Calculated properties

Crystal; Space group; System; measured; Method; Remark; Result
Pt3K6Ge2C16N18; C2/m; middle pair; -; PET-OMAD-S (machine-learned potential); -; interaction energy of the pair (negative for attraction) -3.098 eV
(11-20)-oriented In4Ag2RhBa surface; R-3m; 4.6 Å film; -; DFT-HSE06; -; work function 3.51 eV
AlInTi2; P4/mmm; -; -; DFT-PBEsol; -; bulk modulus 115 GPa
La4SbP2Se; P2/m; -; -; DFT-HSE06; -; density of states within about 0.4 eV of the Fermi level 0.260 states/eV per atom
Sc7Ge2Te2; Imm2; neutral germanium interstitial, 33-atom cell; -; DFT-r2SCAN; -; density of states within about 0.4 eV of the Fermi level 0.823 states/eV per atom
(1 0 0)-oriented Ga2Pd7Sc surface; I4/mmm; 4.0 Å film; -; DFT-r2SCAN; -; work function 4.50 eV
Al7Au2Sr3; C2/m; aluminum-site indium (7-fold site), 1 in 21; -; SG4; -; density of states within about 0.4 eV of the Fermi level 0.424 states/eV per atom
LiSrBi; P4/nmm; -; -; DFT-PBEsol; -; elastic Debye temperature 210.4 K
IrZnGa; P-62m; -; -; DFT-r2SCAN; -; "lattice constant a 7.109 Å; lattice constant c 2.992 Å"
Ag2Hg4InGaSe8; Pm; -; -; DFT-PBEsol; -; formation energy -0.29 eV/atom
(1 1 0)-oriented NbK3Se2Te2 surface; Fmm2; 12.1 Å film; -; optPBE-vdW; -; electron affinity 3.86 eV
SnCr4Se8; R-3m; neutral chromium vacancy defect (site 1 of 2), 26-atom cell; -; DFT-r2SCAN; -; "density of states within about 0.4 eV of the Fermi level 0.415 states/eV per atom; spin polarisation near the Fermi level 36.44 %; net spin moment of the cell 16.8 μB; largest spin moment on one atom 3.006 μB"
B2CS; I-42d; -; -; DFT-HSE06; -; median energy of the optical transitions 8.770 eV
Hf2Ir; I4/mmm; -; -; PET-OMAD-S (machine-learned potential); -; volume 18.2 Å³/atom
Ga6Ni4Ca; P-6m2; -; -; OFR2; -; density of states within about 0.4 eV of the Fermi level 0.391 states/eV per atom
Sn4S6SeTe; R3m; neutral tellurium interstitial, 24-atom cell, from the pure elements; -; optB88-vdW; doubtful; formation energy 0.84 eV
(0 0 1)-oriented Ir4Cr surface; I4/m; 7.5 Å film; -; MACE-MPA-0 (machine-learned potential); -; surface energy 2.64 J/m2
L12 MnPt3; Pm-3m; Mg substituting for Mn, 1 in 8; -; DFT-PBEsol; -; "lattice constant a 3.875 Å; mean distance from the doped site to its 12 nearest neighbours 2.758 Å; change in volume per atom 0.223 %"
IrMnBaAs2; I-4m2; -; -; SevenNet-0 (machine-learned potential); not the ground state; "shear modulus (Hill average) 20.91 GPa; Young's modulus (Hill average) 55.65 GPa; elastic constant C11 100.1 GPa; elastic constant C12 43.21 GPa; elastic constant C13 38.17 GPa; elastic constant C33 65.71 GPa"
(1 0 0)-oriented AgRbO2 surface; Cmcm; 9.3 Å film; -; DFT (LDA); -; ionization potential 4.09 eV
(0 1 0)-oriented AlGaSc2N4 surface; C2/m; 7.7 Å film; -; HISS; -; ionization potential 4.71 eV
(1 0 0)-oriented AlSc2N3 surface; P21/m; 16.0 Å film; -; DFT-PBEsol; -; surface energy 3.64 J/m2
TiNi2Si6; C2/m; -; -; DFT-r2SCAN; -; "reflectance at 589 nm 48.48 %; refractive index at 589 nm 3.818; extinction coefficient at 589 nm 2.535; refractive index at 193 nm 1.815; extinction coefficient at 193 nm 2.682"
Ca3SiO; Imma; -; band gap = 0.87 eV (powder, diffuse reflectance); r2SCAN+D3(BJ)-ATM; -; "computed widest gap near the Fermi level 0.271 eV; computed gap between filled and empty levels 0.271 eV"